## BaZn2O3 (Immm)
HSE results
calculated E$_{g}$^dir: 3.69 eV
calculated band gap in the presence of spin-orbit coupling: 3.13 eV

## tetragonal Cs$_{2}$TeO$_{2}$F$_{4}$ (I4/mmm, no. 139)
HSE results
calculated E$_{g}$^dir: 5.29 eV

## monoclinic AsN$_{9}$ (P2$_{1}$/c, no. 14)
HSE results
calculated E$_{g}$^dir: 4.40 eV
calculated band gap in the presence of spin-orbit coupling: 4.32 eV

## B (Pnnm)
HSE results
calculated E$_{g}$^dir: 2.38 eV
density: 2.60 g cm⁻³
formation energy ΔE$_{cp}$ relative to the most competing phases: 31 meV per atom
observed: band gap 2.1 eV (near-infrared and optical absorption edge), density 2.544 g/cm³ (γ-B28)

## triclinic SrMn$_{2}$(PO$_{4}$)$_{2}$ (P-1, no. 2)
r²SCAN+U results
calculated E$_{g}$^dir: 4.01 eV
calculated band gap in the presence of spin-orbit coupling: 3.97 eV

## monoclinic RbYBr$_{4}$ (C2/c, no. 15)
HSE results
calculated E$_{g}$^dir: 5.21 eV

## monoclinic RbCO$_{2}$N$_{5}$ (Cc, no. 9)
HSE results
calculated E$_{g}$^dir: 4.27 eV
calculated band gap in the presence of spin-orbit coupling: 4.27 eV

## scheelite-type CaMoO$_{4}$ (I4$_{1}$/a, no. 88)
HSE results
calculated E$_{g}$^dir: 5.07 eV
density: 4.22 g cm⁻³
formation energy ΔE$_{cp}$ relative to the most competing phases: -148 meV per atom
observed: band gap 4.76 eV (single crystal, optical absorption edge), density 4.255 g/cm³ (single crystal, 298 K)